DFT results

Compound  Space group  System  lab value  Functional  Remark  Result
InGaO2  R3m, rhombohedral  sheet, 1 layer  -  PBE+D3(BJ)  -  cleavage energy 0.43 J/m2
GeS  R3m  C substituting for Ge, under -3% of biaxial strain in the (0001) plane, 1 in 16  undoped GeS (Pnma): band gap = 1.6 eV  HSE06  -  theoretical widest gap near the Fermi level 0.892 eV; theoretical gap between filled and empty levels 0.113 eV
NbMoSe4  P-3m1, trigonal  neutral H in an interstitial position, 36-atom cell  -  vdW-DF-cx  doubtful: the cell's symmetry or starting geometry may have kept it from a lower structure  density of states within about 0.4 eV of the Fermi level 0.485 states/eV per atom
CdZnSe2  R3m, rhombohedral  (11-20) surface plane, 4.1 Å film  bulk CdZnSe2 (alloy, F-43m): band gap = 2.1 eV (experimental value quoted from Adachi's 2009 compilation)  HSE06@PBE  -  theoretical band gap 3.01 eV
In3NP2  P3m1, trigonal  S replacing N, 1 in 4  -  r²SCAN  -  lattice constant a 4.047 Å; lattice constant c 9.816 Å; mean distance from the doped site to its 4 nearest neighbours 2.686 Å; change in volume per atom 4.613 %
WTiC2  P-6m2  (11-20) surface, 5.4 Å film  -  PBE  doubtful: the k-mesh, or the interpolation on it, may be too coarse  density of states within about 0.2 eV of the Fermi level 0.462 states/eV per atom
zirconium nitride  P63/mmc, hexagonal  (10-10) surface plane, 11.0 Å film  -  PET-OMAD-S (machine-learned potential)  -  surface energy 2.14 J/m2
Li2AgSn2  I41/amd, tetragonal  -  -  PBE+D3(BJ)  -  density of states within about 0.2 eV of the Fermi level 0.243 states/eV per atom
FeOCl-type zirconium nitride iodide  -  sheet, 1 layer  -  r²SCAN+D3(BJ)  -  ionization energy 6.19 eV
V2MoO8  -  sheet  -  r²SCAN  doubtful  electron affinity 7.25 eV
nickel diarsenide  Fm-3m, cubic  (111) surface plane, 10.0 Å film  -  PW91  -  work function 4.73 eV
GaAl  Cm, monoclinic  (010) surface plane, 4.5 Å film  -  PBEsol  -  surface energy 0.93 J/m2
Bi3SbSe2Te4  Cm  sheet, 1 layer  -  HSEsol  -  theoretical band gap 1.36 eV
PbCdS2  R-3m, rhombohedral  (10-10) surface plane, 5.8 Å film  -  SCAN  doubtful: it includes the strain energy of another functional's geometry  surface energy 0.54 J/m2
B2 ScRu  -  (110) surface plane, 13.6 Å film  -  SevenNet-l3i5 (machine-learned potential)  -  surface energy 1.53 J/m2
Li2NbBiO6  R-3, rhombohedral  (11-20) surface plane, 10.4 Å film  -  PBEsol  -  surface energy 1.02 J/m2
LaIn3  -  (111) film, about 8 Å thick, with Pb for the outermost In  -  PBEsol  doubtful  distance from a replaced site to the nearest atom of the rest of the film 3.329 Å
CoPt2Cu  Pmmm  Pd substituting for Pt, 12.5% Pd  -  PBEsol  -  density of states within about 0.4 eV of the Fermi level 0.950 states/eV per atom; spin polarisation near the Fermi level -50.54 %; net spin moment of the cell 10.59 μB; largest spin moment on one atom 1.998 μB
wurtzite indium phosphide  -  -  InP (P63mc): band gap = 1.42 eV (nanostructure, 300 K, photoluminescence)  revPBE  -  theoretical band gap 0.60 eV
Na4BaSrCd2Sb4  Pm, monoclinic  -  -  r²SCAN  -  bulk modulus 31 GPa
HfZrC2  R-3m  neutral Zr vacancy, 28-atom cell, from the pure elements  -  r²SCAN+SOC  doubtful: it includes the strain energy of another functional's geometry  formation energy 9.59 eV
Sr-122  I4/mmm, tetragonal  neutral As-on-Fe antisite defect, 25-atom cell, from the pure elements  -  PET-OMat-S (machine-learned potential)  -  formation energy 1.95 eV
W4MoN5  Amm2, orthorhombic  -  -  PET-OMAD-S (machine-learned potential)  -  bulk modulus 353 GPa
TiPtSi2  -  (010) film, about 9 Å thick (on the ordered crystal's own axes), with Al for the outermost Si  -  PBE  -  mean distance to the nearest neighbour 2.453 Å; height between the outermost atoms 9.263 Å; distance from a replaced site to the nearest atom of the rest of the film 2.560 Å